DFT results

- copper indium disulfide in Pnma: hybrid DFT (HSE06) volume 19.6 Å³/atom [experiment: CuInS2 (I-42d): volume = 21.20 Å³/atom (diffraction)]
- Fe12GaGe3 in Imm2: DFT-PBEsol volume 11.6 Å³/atom
- ordered ZrS1.5Se0.5 in Pmn21: PET-MAD-S 1.6+D3(BJ) (machine-learned potential) volume 23.7 Å³/atom
- Zn6Cd2SeTe7 in Pmm2: Stillinger-Weber (force field) volume 28.9 Å³/atom